Task: estimate the DFT (PBE) result for Pd<sub>4</sub>S<sub>5</sub>F<sub>3</sub> (space group Imm2) (at 3 GPa).
Answer: volume per atom 16.5 A^3/atom

Task: estimate the DFT (PBEsol) result for NaZn<sub>2</sub>Ge<sub>2</sub> (space group I4/mmm) (+2% uniaxial strain along [001]).
Answer: density of states within about 0.2 eV of the Fermi energy 0.190 states/eV per atom, ΔE vs. the undeformed cell 2.609 meV atom⁻¹ and longitudinal stress in uniaxial tension (+) or compression (−) 2.231 GPa

Q: What does DFT (LDA) give for Sn3GeS2Se6 (space group P-3m1)?
A: The enthalpy of formation is -0.30 eV atom⁻¹.

Task: estimate the HSE06@PBE result for Zn<sub>3</sub>P<sub>2</sub> (space group Ia-3).
Answer: calculated minimum direct band gap 1.037 eV
When Zn3P2 (P42/nmc) is measured, the band gap is 1.5 eV (300 K, direct).

Q: What does DFT (PBEsol) give for GaAlP<sub>2</sub> (space group R3m) (on the lattice of GaAlAs2)?
A: The compression modulus is 46 GPa.

Q: What does DFT (PBEsol) give for Sc<sub>2</sub>Pt<sub>8</sub>GaSb (space group R3m) (on the lattice of Lu2Pt8GaSb)?
A: The average nearest-neighbor distance ⟨d<sub>NN</sub>⟩ is 2.702 angstrom and the average distance from the Sc site to its 16 nearest neighbors is 3.173 angstrom.

Q: What does vdW-DF2 give for NiTi<sub>2</sub> (space group Fm-3m)?
A: The volume per atom is 17.4 A^3/atom.
Measurements on NiTi2 (Fd-3m) find a volume of 15.11 Å³/atom (diffraction).

Task: estimate the MACE-MPA-0 (machine-learned potential) result for Cs<sub>4</sub>HfSnI<sub>12</sub> (space group R-3m) (remark: without LO-TO splitting).
Answer: highest optical phonon frequency at Γ 163 cm^-1